crystal & symmetry & case & method & remark & calculated bandgap energy [eV] & experiment \\
\hline
V7Cu & Im-3m & - & BEEF-vdW & - & 0.00 & - \\
Pb3GeO8 & P2 & - & PBEsol+D3(BJ) & - & 0.00 & - \\
trigonal In2Al4As5Bi & P3m1 & -1.5% biaxial strain in the (0001) plane & PBEsol & - & 0.00 & - \\
orthorhombic La2Pt2SiGe3 & Amm2 & -1.5% uniaxial strain along [001] & r²SCAN & - & 0.00 & - \\
BiAs3Se6 & P21/m & +1.5% biaxial strain in the (001) plane, other dimensions held & PBEsol & - & 0.45 & - \\
trigonal W2TiMoSe8 & P3m1 & - & SCAN+rVV10 & - & 0.00 & - \\
W2MoSiC4 & P3m1 & -1% biaxial strain in the (0001) plane & HSE06 & - & 0.00 & - \\
SrCoAl2 & P21/m & - & HSE06 & - & 0.00 & - \\
VFe2 & I4/mmm & - & TPSS & doubtful & 0.00 & - \\
hexagonal-diamond Ge & P63/mmc & +1.5% biaxial strain in the (11-20) plane & PBEsol & - & 0.00 & - \\
orthorhombic In4AlAs2Sb3 & Imm2 & - & HSE06 & - & 0.47 & - \\
hexagonal Te2Se & P63mc & -1.5% uniaxial strain along [0001] & revM11 & - & 4.25 & - \\
orthorhombic LaCrC2 & Amm2 & spins parallel & AM05 & - & 0.00 & - \\
monoclinic YSc2InN4 & P2/m & - & r²SCAN & - & 1.21 & - \\
monoclinic MgZnSSe & Pm & -0.8% biaxial strain in the (001) plane & DD-r²SCANH & - & 3.73 & - \\
CoAsS & Pca21 & - & HSEsol & - & 1.68 & band gap = 0.5 eV (cobaltite) \\
monoclinic BaZrTiO5 & C2/c & on the lattice of BaZrGeO5 & N12-SX & - & 5.33 & - \\
FeCo2Ni & I-4m2 & +1.6% biaxial strain in the (001) plane & HSE06 & - & 0.00 & - \\
orthorhombic Y3Li4Ge4 & Immm & - & HISS & - & 0.00 & - \\
CdTiO3 & Pna21 & - & HSE06 & - & 3.98 & CdTiO3 (Pnma): band gap = 2.8 eV (powder, diffuse reflectance) \\
orthorhombic SrCa2TeN4 & Pmn21 & - & vdW-DF2 & - & 1.30 & - \\
rhombohedral Cd5Mg2Te7 & R3m & -2.4% uniaxial strain along [0001] & M05-2X & - & 4.04 & - \\
triclinic Si4AsN3O2 & P1 & P1 order with 42% unlike pairs & SCAN & - & 3.78 & - \\
fcc Hf & - & - & PBEsol & - & 0.00 & Hf (P63/mmc): band gap = 0 eV (a metal, no gap) \\